Simulation summary

* monoclinic Ba3ZnHgP4 in Cm: N12 volume 25.7 Å3/atom
* NbO2 in Pnma: GGA-PBEsol volume 12.6 Å3/atom; vs lab value: NbO2 (I41/a): volume = 11.68 Å³/atom (diffraction)